DFT results

Within DFT-r2SCAN, Zn2VO4 (Imma) is found to have an energy of formation of -2.0 eV/atom.
Within optB86b-vdW, N<sub>2</sub>S<sub>3</sub>O (Cc) is found to have an energy of formation of 0.1 eV/atom.
Ho2C2Te (C2/m) was studied in DFT-r2SCAN, where its energy of formation equals -0.9 eV/atom.
mitrofanovite Pt3Te4 (R-3m) was studied in rev-vdW-DF2, where its energy of formation equals -0.4 eV/atom.
ScGaS<sub>3</sub> (Cmc2<sub>1</sub>) was studied in HSE06+D3, where its energy of formation equals -1.4 eV/atom.
Within DFT-r2SCAN, Nd<sub>3</sub>PS<sub>2</sub> (Immm) is found to have an energy of formation of -2.2 eV/atom.
Within DFT-r2SCAN, Li<sub>2</sub>Sn<sub>2</sub>S<sub>3</sub> (C2/m) is found to have an energy of formation of -0.9 eV/atom.
In experiments on Th2Se3 (Pnma), the formation enthalpy is -936 kJ/mol (298 K, static bomb calorimetry). Within DFT-r2SCAN, Th<sub>2</sub>Se<sub>3</sub> (Pnma) is found to have an energy of formation of -2.0 eV/atom.
MgGa2S4 (R-3m) was studied in r2SCAN+rVV10, where its energy of formation equals -1.1 eV/atom.
LT-TiPtGe was studied in HSEsol, where its energy of formation equals -1.0 eV/atom.
Y<sub>4</sub>PtIn (F-43m) was studied in DFT-r2SCAN, where its energy of formation equals -0.8 eV/atom.
In experiments on MoTe2 (P21/m), the formation enthalpy is -84 kJ/mol (powder, 298.15 K, quoted from O'Hare and Hope). 1T'-MoTe<sub>2</sub> was studied in r2SCAN+rVV10, where its energy of formation equals -0.3 eV/atom.